DFT results

cubic TiIrHgAl (space group No. 216)
functional: DFT-HSE06
theoretical bandgap: 0.00 eV

orthorhombic WP2, +2% equibiaxial strain in (100)
functional: DFT-HSE06
theoretical bandgap: 0.00 eV
measured: unstrained WP2 (Cmc21): band gap 0 eV (a metal, no gap)